Simulation summary

Crystal, Symmetry, Theory, Volume [Å³ per atom], expt.
lithium metatantalate, Pnma, r²SCAN, 10.1, "LiTaO3 (R3c): volume 10.57 Å³/atom (293 K, diffraction)"